First-principles data

orthorhombic GeSi$_3$ (Pmma, #51) by LDA -> volume per atom 21 Å³/atom
HfSiC2 (Cm), Ga substituting for Si (site 1 of 4), 1 in 12 by TPSS -> calculated maximum gap around the Fermi energy 0.703 eV, calculated HOMO-LUMO energy gap ΔE$_{HL}$ 0.000 eV
inverse spinel magnesium gallate (Imma, #74), neutral V$_{\mathrm{O}}$ (next to 3 Ga and 1 Mg), 28-atom supercell, referenced to the pure elements by PBE -> ΔE$_f$ 4.7 eV
wurtzite BP (P63mc), (11-20) surface, 4.7 Å film by RPBE -> electron affinity (EA) 5.5 eV
face-centered cubic palladium (111) surface, slab thickness = 6.8 Å by r2SCAN -> density of electronic states g(E) within roughly 0.2 eV on either side of the Fermi level 2.242 states/eV per atom
monoclinic Hg$_3$Mg$_5$Cd$_2$S$_8$TeSe (Pm, #6) by MACE-MPA-0 (machine-learned potential) -> formation energy from the elements -0.8 eV atom⁻¹
beta-InSe (P63/mmc) by HSE06+D3(BJ)-ATM -> calculated band gap 1.2 eV; vs measured: band gap = 1.28 eV
NiAs-type manganese(II) selenide, Ag$_{\mathrm{Mn}}$, 1 out of 18 by PBE -> cell length a 3.797 angstrom, c-axis length 6.191 angstrom, ⟨d$_{NN}$⟩ (dopant site, 6-fold coordination) 2.780 angstrom, volume change per atom 0.724 %
tetragonal ZnRhY$_2$ (P4/mmm, #123) by vdW-DF-cx -> density of electronic states g(E) within roughly 0.4 eV on either side of the Fermi level 0.690 states/eV per atom
β-NaFeO2-type magnesium silicon nitride (100) surface, slab thickness = 5.3 Å by LDA -> VBM depth below vacuum 5.1 eV
rhombohedral elemental silver (11$\bar{2}$0) surface (R$\bar{3}$m, #166), slab thickness = 5.7 Å by PBEsol -> work function 4.3 eV; vs measured: Ag (fcc, Fm-3m): work function = 4.403 eV (UPS low-energy cutoff)
orthorhombic AlGa$_4$P$_5$ (100) surface (Imm2, #44), slab thickness = 3.9 Å by HSE06@PBE -> electron affinity (EA) 3.4 eV
orthorhombic Mg$_3$SSe$_2$ (Imm2, #44), Cu$_{\mathrm{Mg}}$ (next to 1 S and 3 Se), 1 out of 15 by PBEsol -> highest spin magnetic moment among all atomic sites 0.325 μ_B
orthorhombic PdTiSi$_2$ (100) surface (Pmn2$_1$, #31), slab thickness = 9.8 Å by LDA -> work function 4.6 eV
KYC4 (C2/m) by PBE -> cell length a 8.329 angstrom, unit-cell edge length b 3.862 angstrom, c-axis length 7.622 angstrom
antiperovskite AlSc$_3$C (Pm$\bar{3}$m, #221), neutral Al$_{\mathrm{C}}$, 40-atom supercell, referenced to the pure elements by LAK (remark: doubtful: it includes the strain energy of another functional's geometry) -> ΔE$_f$ 7.2 eV
monoclinic Al$_4$GaP$_3$As$_2$ (Cm, #8), neutral V$_{\mathrm{As}}$ (next to 1 Al and 3 Ga), 30 atoms/cell by PBE+D3 (remark: doubtful: the moment doesn't fit the electron count, so bands are partly filled on this k-mesh) -> total magnetization of the cell 0.501 μ_B, highest spin magnetic moment among all atomic sites 0.046 μ_B
zinc-blende aluminum arsenide (F$\bar{4}$3m, #216) by PW91 -> speed of sound (longitudinal, polycrystalline) 5.814 km s⁻¹, polycrystalline shear wave velocity 3.341 km s⁻¹, elastic Debye temperature θ$_D$ 385.7 K; vs measured: longitudinal speed of sound = 5.7 km/s (approximate, derived from GaAs/AlAs superlattice line frequencies with elastic model, along growth axis, Raman folded acoustic phonons), Debye temperature = 417 K (cubic, 300 K)
TaWS3Se (P3m1), Nb substituting for Ta, 1 in 4 by PBE+D3(BJ) -> cell length a 3.255 angstrom, c-axis length 12.22 angstrom, ⟨d$_{NN}$⟩ (dopant site, 6-fold coordination) 2.510 angstrom, volume change per atom -0.156 %
hexagonal GaInSe$_2$ (P6$_3$mc, #186) by PET-MAD-S 1.6+D3(BJ) (machine-learned potential) -> volume per atom 27 Å³/atom
Al$_2$Si$_2$O$_7$, (001) slab, ~9 Å thick, indexed on the ordered crystal's axes, outermost Al replaced by In by PBEsol -> VBM depth below vacuum 5.0 eV
Sb2SeSI2 (Pmc21) by PET-MAD-S 1.6+D3(BJ) (machine-learned potential) -> bulk modulus K 20 GPa
rhombohedral GaInS$_2$ (R3m, #160), two-dimensional crystal, 4L by PBE+D3(BJ) -> cleavage energy 0.3 J/m²
stishovite (SiO2) (P42/mnm), (001) surface, 16.2 Å film by HSE06@PBE -> electron affinity (EA) 3.7 eV; vs measured: SiO2 (amorphous): electron affinity = 0.9 eV (300 K, approximate)
orthorhombic TaPb$_2$AlO$_6$ (Pmm2, #25) by r2SCAN -> cell length a 3.953 angstrom, unit-cell edge length b 7.836 angstrom, c-axis length 3.956 angstrom
K2S3 (Cmc21) by PBEsol -> cell length a 7.164 angstrom, unit-cell edge length b 10.00 angstrom, c-axis length 7.285 angstrom, crystal density 2.219 g/cm^3, average nearest-neighbor distance 2.507 angstrom, average nearest-neighbor distance for sulfur atoms 2.098 angstrom; vs measured: a = 7.309, b = 9.914, c = 7.473 Å (diffraction, on the paper's own axes), density = 2.14 g/cm³
trigonal PtSn$_3$Se$_8$ (P$\bar{3}$m1, #164), neutral V$_{\mathrm{Se}}$ (site 4 of 4), 36 atoms/cell by rVV10 -> calculated HOMO-LUMO energy gap ΔE$_{HL}$ 0.000 eV
trigonal In$_2$PSb (11$\bar{2}$0) surface (P3m1, #156), slab thickness = 8.9 Å by PBE -> electron affinity (EA) 4.0 eV
rhombohedral Al$_4$P$_2$AsSb (R3m, #160), Se$_{\mathrm{Sb}}$, 1 out of 4 by PET-OMat-S (machine-learned potential) -> ΔE$_{sub}$ -1.3 eV
monoclinic indium germanate, Si$_{\mathrm{In}}$, 1 out of 6 by PET-OMat-S (machine-learned potential) -> ΔE$_{sub}$ -1.6 eV
trigonal ZnCdSe$_2$ (11$\bar{2}$0) surface (P3m1, #156), slab thickness = 4.1 Å by HSE06@PBE -> electron affinity (EA) 3.3 eV
hexagonal zirconium diselenide (P6$_3$/mmc, #194), two-dimensional crystal, 5L by PBE -> work function 5.7 eV; vs measured: ZrSe2 (P-3m1): work function = 5.22 eV (single crystal, (001) face, photoemission)